Computed values

* hexagonal AlSrSi in P-6m2, Bi on the Si site (BiSi), on 1 of 8 sublattice sites: PW91 density of states within about 0.4 eV of the Fermi level 0.434 states/eV per atom
* orthorhombic MoW2Si6 in Fmmm, neutral H at an interstitial site (H_i), 27 atoms per supercell: optB88-vdW density of states within about 0.4 eV of the Fermi level 0.152 states/eV per atom
* rhombohedral Cu3InO2 in R-3m, Cd on the In site (CdIn), on 1 of 4 sublattice sites: GGA-PBEsol density of states within about 0.4 eV of the Fermi level 0.159 states/eV per atom
* trigonal Sn4CuAu3 in P-3m1: GGA-PBE density of states within about 0.4 eV of the Fermi level 0.348 states/eV per atom
* FeB-type TiSi in Pnma, neutral B at an interstitial site (B_i), 32 atoms per supercell: r²SCAN density of states within about 0.4 eV of the Fermi level 0.389 states/eV per atom
* monoclinic Al6Cu2Mo2Ta in Cm: r²SCAN density of states within about 0.4 eV of the Fermi level 0.425 states/eV per atom
* rhombohedral Zr3C2 in R3m, Si on the C site (SiC) (site 1 of 2), doped with 12.5% silicon: GGA-PBEsol (remark: doubtful: the average over energy may be far from the value at the Fermi level itself, and can even change the other way) density of states within about 0.4 eV of the Fermi level 0.459 states/eV per atom
* hexagonal TiS in P-6m2, neutral Ti-on-S antisite defect (TiS), 36 atoms per supercell: GGA-PBEsol density of states within about 0.4 eV of the Fermi level 0.479 states/eV per atom
* orthorhombic ordered W0.5Mo0.5GeSi in Amm2: GGA-PBEsol density of states within about 0.4 eV of the Fermi level 0.201 states/eV per atom
* tetragonal Cu7Ag2Au3 in P-4m2, Mn on the Cu site (MnCu) (site 2 of 4), doped with 14.3% manganese: DFT-LDA density of states within about 0.4 eV of the Fermi level 0.369 states/eV per atom, spin polarisation near the Fermi level -29.38 %, net spin moment of the cell 4.189 μB, largest spin moment on one atom 3.778 μB
* WMoB4 in P-6m2, V substituting for W, 16.7% V: RPBE density of states within about 0.4 eV of the Fermi level 0.287 states/eV per atom
* trigonal Si3C in P3m1, B on the C site (BC), on 1 of 9 sublattice sites: DFT-LDA density of states within about 0.4 eV of the Fermi level 0.191 states/eV per atom
* InAlPSb in P3m1, Pb substituting for In, 1 in 9: r²SCAN density of states within about 0.4 eV of the Fermi level 0.130 states/eV per atom
* tetragonal Cu6CoPt in P4/mmm: GGA-PBE (remark: doubtful) density of states within about 0.4 eV of the Fermi level 0.733 states/eV per atom, spin polarisation near the Fermi level -52.89 %
* tetragonal BiCuOTe in P4/nmm: PBE+U+D3 density of states within about 0.4 eV of the Fermi level 0.087 states/eV per atom
* monoclinic ordered Hf0.5Ti0.5Si2 in Pm: r²SCAN density of states within about 0.4 eV of the Fermi level 0.243 states/eV per atom
* rhombohedral InBiAsSb in R3m, neutral As-on-Bi antisite defect (AsBi), 28 atoms per supercell: GGA-PBEsol density of states within about 0.4 eV of the Fermi level 0.544 states/eV per atom
* ζ′-SnAu5: r²SCAN density of states within about 0.4 eV of the Fermi level 0.274 states/eV per atom
* orthorhombic Ni2Hf3Si3 in Cmcm: PW91 density of states within about 0.4 eV of the Fermi level 0.482 states/eV per atom
* PtSSe, isolated sheet: GGA-PBEsol density of states within about 0.4 eV of the Fermi level 0.005 states/eV per atom
* CaCu5-type Ni5La, Y on the La site (YLa), doped with 16.7% yttrium: GGA-PBE density of states within about 0.4 eV of the Fermi level 1.112 states/eV per atom, spin polarisation near the Fermi level -33.10 %, net spin moment of the cell 8.499 μB, largest spin moment on one atom 0.351 μB
* trigonal MoZrS3Te in P3m1, Ta on the Zr site (TaZr), on 1 of 4 sublattice sites: PBE+D3(BJ) density of states within about 0.4 eV of the Fermi level 0.476 states/eV per atom
* hexagonal RuMoN2 in P6_3/mmc, Sn on the Mo site (SnMo), doped with 25% tin: AM05 density of states within about 0.4 eV of the Fermi level 0.688 states/eV per atom
* FeAl in Pm-3m: GGA-PBE density of states within about 0.4 eV of the Fermi level 1.090 states/eV per atom, spin polarisation near the Fermi level -66.02 %, largest spin moment on one atom 0.726 μB; vs measured: ordered moment = 0 μB (for Fe)
* Sr2RuSnO6 in I4/m: GGA-PBE density of states within about 0.4 eV of the Fermi level 0.349 states/eV per atom, spin polarisation near the Fermi level -85.72 %, largest spin moment on one atom 1.347 μB
* trigonal ordered In0.5Al0.5As in P-3m1, Sn on the As site (SnAs), doped with 5.56% tin: GGA-PBEsol density of states within about 0.4 eV of the Fermi level 0.380 states/eV per atom
* hexagonal Pd6Si2Ge in P-6: GGA-PBE density of states within about 0.4 eV of the Fermi level 0.222 states/eV per atom
* hexagonal SiC in P6_3/mmc, neutral Si-on-C antisite defect (SiC), 36 atoms per supercell: SCAN density of states within about 0.4 eV of the Fermi level 0.104 states/eV per atom
* rhombohedral Pb5Sb in R32, neutral Pb vacancy defect (VPb) (next to 10 Pb and 2 Sb), 24 atoms per supercell: SCAN density of states within about 0.4 eV of the Fermi level 0.526 states/eV per atom
* Mo3SnS8 in P-6m2: r2SCAN+D3(BJ) density of states within about 0.4 eV of the Fermi level 0.044 states/eV per atom
* fluorite-type Al2Pt: DFT-LDA density of states within about 0.4 eV of the Fermi level 0.387 states/eV per atom
* TaIrSi in Pnma: rev-vdW-DF2 density of states within about 0.4 eV of the Fermi level 0.332 states/eV per atom